We ran SevenNet-0 (machine-learned potential) on TiMo(010) surface [Cmmm] (11.5 Å thin film) and found that its surface energy is 2.34 J/m². When vanadium substituting for W in a sheet of WS₂ (doped with 25% vanadium, biaxially strained in-plane by +0.5%) is calculated with PBEsol, the height between the outermost atoms is 3.114 Å, the mean distance from the doped site to its 6 nearest neighbours is 2.348 Å and the change in area per atom is 0.000 %. We ran PBE on SiSe₂(110) surface [I-42d] (10.6 Å thin film) and found that its mean distance to the nearest neighbour is 2.247 Å, its distance between the film's outermost nuclei is 10.46 Å and its shortest distance between two atoms is 2.094 Å. When InGa₄As₅(100) surface [I-4] (4.6 Å thin film) is calculated with LDA, the ionization potential is 4.83 eV. We ran GFN1-xTB (tight binding) on SnSi₅Ge₆ [Pm] (remark: doubtful: the gap is so narrow that the bands may be inverted) and found that its hole mass (harmonic mean over directions) is 0.159 m_e. We ran r2SCAN on HfNbV₂O₈ [Pmmm] and found that its net magnetic moment is 0.25 μB per atom. We ran PBE on PtNi₂(10-11) surface [P-3m1] (6.4 Å thin film) and found that its density of states within about 0.2 eV of the Fermi level is 1.587 states/eV per atom, its spin polarisation near the Fermi level is -65.32 % and its largest spin moment on one atom is 0.846 μB. When Sc2TaNbO8 [P2] is calculated with PBE, the static dielectric constant is 26.7. We ran PBE on 2H-CuAlO₂ [P6₃/mmc] and found that its lattice constant a is 2.888 Å, its lattice constant c is 11.46 Å, its density is 4.916 g/cm³, its mean distance to the nearest neighbour is 1.902 Å and its shortest distance between two atoms is 1.893 Å. In the lab, it shows a = 2.858, c = 11.293 Å (diffraction). In the lab, CuAlO2 (rhombohedral, R-3m) shows a density of 5.104 g/cm³ (X-ray). We ran RPBE on O substituting for Cl (OCl) in Pb₂F₂ClBr [P4mm] (site fraction 1/4) and found that its calculated widest gap near the Fermi level is 2.947 eV and its calculated gap between filled and empty levels is 0.370 eV. When Ge substituting for Si (next to 2 Ni) in Hf3Ni2Si3 [Cmcm] (8.33% Ge) is calculated with PBEsol, the density of states within about 0.4 eV of the Fermi level is 0.480 states/eV per atom. When InAl₂N₃(11-20) surface [P3m1] (4.9 Å thin film) is calculated with PBE+D3, the electron affinity is 4.12 eV. When FeB-type TiSi(001) surface [Pnma] (9.9 Å thin film) is calculated with PBE, the work function is 3.99 eV. We ran r2SCAN on Al₄Sb₃As [P-43m] and found that its hole mass (harmonic mean over directions) is 0.207 m_e, its shear modulus (Hill average) is 34.83 GPa, its Young's modulus (Hill average) is 87.49 GPa, its highest zone-centre vibration of the computed cell is 357.7 cm⁻¹ and its energy of mixing from AlAs and AlSb in the F-43m structure is 27.47 meV/atom. When Hf substituting for Th (HfTh) in ThAu [Cmcm] (site fraction 1/12) is calculated with PBEsol, the density of states within about 0.4 eV of the Fermi level is 0.978 states/eV per atom. When GeNiSi(110) surface [F-43m] (5.9 Å thin film) is calculated with PET-OMat-S (machine-learned potential), the surface energy is 1.00 J/m². We ran LDA on LaYSc₂O₆ [Cm] and found that its formation energy is -3.82 eV per atom. We ran PBEsol on InGaN₂(11-20) surface [P3m1] (5.0 Å thin film) and found that its electron affinity is 4.71 eV. We ran SevenNet-l3i5 (machine-learned potential) on LaPtGe [I4₁md] and found that its formation energy is -1.13 eV per atom. When a (001) film of ZnP2 (about 14 Å thick) is calculated with AM05, the electron affinity is 3.19 eV. When MoSi2-type AlAu₂(001) surface [I4/mmm] (17.5 Å thin film) is calculated with PBEsol, the mean distance to the nearest neighbour is 2.725 Å and the shortest distance between two atoms is 2.684 Å. We ran LDA on a neutral Sn vacancy in KRbSn2O3 [R-3m] (28-atom cell) and found that its largest spin moment on one atom is 0.002 μB. We ran PBEsol on Zr₂SiGe(010) surface [Pmn2₁] (14.0 Å thin film) and found that its work function is 2.75 eV. When Zr substituting for Nb (ZrNb) (8-fold site) in Nb₂W₂Mo [Cm] (with 10% zirconium) is calculated with r2SCAN, the density of states within about 0.4 eV of the Fermi level is 0.567 states/eV per atom. When LiCaP [P31m] is calculated with PBEsol, the calculated widest gap near the Fermi level is 1.304 eV and the calculated gap between filled and empty levels is 1.304 eV. When GaAl₃O₆ [R3] is calculated with HSE06@PBE, the calculated widest gap near the Fermi level is 6.664 eV and the calculated gap between filled and empty levels is 6.664 eV. When GaAl3O6 (alloy, R-3c) is measured, the band gap is 7.88 eV (film, XPS energy-loss onset). We ran PBE on Zr substituting for Nb (ZrNb) in A15 Nb₃Ga [Pm-3n] (site fraction 1/24) and found that its density of states within about 0.4 eV of the Fermi level is 1.263 states/eV per atom. We ran r2SCAN on the (001) surface of rutile MgF2 [P42/mnm] (6.0 Å film) and found that its ionization potential is 8.69 eV. When PdSe(10-10) surface [P6₃/mmc] (6.6 Å thin film) is calculated with PW91, the work function is 5.23 eV. When Si substituting for Al (SiAl) (next to 3 Ag, 6 Al, 1 Ni and 1 Pt) in PtNiAg₂Al₆ [Cm] (with 16.7% silicon) is calculated with LDA, the lattice constant a is 12.40 Å, the lattice constant b is 4.208 Å, the lattice constant c is 7.313 Å, the mean distance from the doped site to its 11 nearest neighbours is 2.816 Å and the change in volume per atom is -0.641 %. We ran PBE on a neutral Mg vacancy (site 3 of 7) in Mg14ZnAl [Amm2] (32-atom cell) and found that its mean outward shift of the defect site's first shell of neighbours is -0.037 Å and its largest shift of a host atom is 0.335 Å. We ran PBEsol on a (0001) film of Co (about 12 Å thick, with Pd for the outermost Co) and found that its density of states within about 0.2 eV of the Fermi level is 0.883 states/eV per atom, its spin polarisation near the Fermi level is -57.30 % and its largest spin moment on one atom is 1.779 μB.